{"compound": "Fe2PtNi", "space_group": "Pmmm", "system": "+1% biaxial strain in the (001) plane", "method": "SevenNet-0 (machine-learned potential)", "atomic volume [A^3/atom]": 12.5}
{"compound": "ordered ZnS0.6Se0.4", "space_group": "R3m", "method": "PBE", "atomic volume [A^3/atom]": 21.4}
{"compound": "1T-tin diselenide", "method": "r²SCAN+rVV10", "atomic volume [A^3/atom]": 26.3, "experimental value": "volume 25.64 Å³/atom (diffraction)"}
{"compound": "AgSn2As2 (silver tin arsenide)", "space_group": "R-3m", "method": "PET-MAD-S 1.6 (machine-learned potential)", "atomic volume [A^3/atom]": 23.8}